How well do first-principles methods describe K4Ni(N3)6·2H2O (P-1)?

### Volume
| source | value | notes |
|---|---|---|
| experiment | 13.71 Å³/atom | diffraction |
| r²SCAN | 13.46 Å³/atom | calculated |